First-principles data

crystal & symmetry & case & functional & remark & result & observed \\
\hline
MoRu2Cu & P4/mmm, #123 & - & r²SCAN+SOC & - & formation energy 0.12 eV/atom & - \\
ordered In0.2Al0.8P0.2As0.8 & R3m, #160 & +1.5% axial strain in the [0001] direction & DFT (PBEsol) & without LO-TO splitting & highest zone-center phonon 420 cm-1 & - \\
orthorhombic CdP2 & - & under uniaxial strain of -1.5% in the [010] direction, other dimensions fixed & GW (G₀W₀@PBE) & - & theoretical smallest direct gap 2.397 eV & unstrained CdP2 (P43212): band gap = 2.02 eV (single crystal, 293 K) \\
enargite-type Cu3PS4 & - & -0.8% (001) biaxial strain & DFT (PBEsol) & - & volume 16.5 Å³/atom & unstrained Cu3PS4 (Pmn21): volume = 17.52 Å³/atom (diffraction) \\
Ru4Cu3NiP4 & P-43m, #215 & lattice parameters set to Ru4NiPd3P4 values & hybrid DFT (HSE06) & - & lowest optical phonon at the zone centre (negative if imaginary) 75.27 cm⁻¹ & - \\
Na2AuCoO4 & Pm & - & r²SCANh & - & magnetic moment 0.00 μB/atom & - \\
V2C & R-3m, #166 & lattice parameters set to Mo2C values & GAM & - & lowest optical phonon at the zone centre (negative if imaginary) 197.4 cm⁻¹ & - \\
HfZr2Ru3 & P4/mmm, #123 & - & DFT (PBEsol) & - & elastic constant C33 369.3 GPa; elastic constant C44 73.19 GPa; Drude plasma energy (mean over directions) 4.672 eV; Drude plasma energy (in the basal plane) 4.781 eV; Drude plasma energy (along c) 4.444 eV; resistivity times mean free path, ρλ (mean over directions) 17.46 10⁻¹⁶ Ω m² & - \\
TiZr2MoN4 & P3m1, #156 & - & MS-B86bl & - & density of states within about 0.2 eV of the Fermi level 0.391 states/eV per atom; spin polarisation near the Fermi level 1.58 %; largest spin moment on one atom 0.482 μB & - \\
ScPdSn & F-43m & on the lattice of ScNiSn & DFT (PBEsol) & - & resistivity at 300 K 25.5 μΩ cm & - \\
MgCdPb2As4 & I-4 & - & DFT (PBEsol) & - & volume 29.2 Å³/atom & - \\
BeHgPb2As4 & I-42m, #121 & - & MGGAC & - & density of states within about 0.2 eV of the Fermi level 0.048 states/eV per atom & - \\
AlB4N3P2 & Imm2 & - & DFT (PBEsol) & - & formation energy -0.35 eV/atom & - \\
Cr7Ge & Pm-3 & +1% biaxial strain in the (001) plane, other dimensions held & PET-OMat-S (machine-learned potential) & - & energy relative to the unstrained cell 3.598 meV/atom; mean in-plane stress, positive in tension 4.781 GPa & - \\
Ca2Ge4AsP3 & Pm & - & DFT (LDA) & - & volume 20.1 Å³/atom & - \\
GaSb & Pa-3, #205 & - & DFT (PBEsol) & - & density of states within about 0.4 eV of the Fermi level 0.216 states/eV per atom & - \\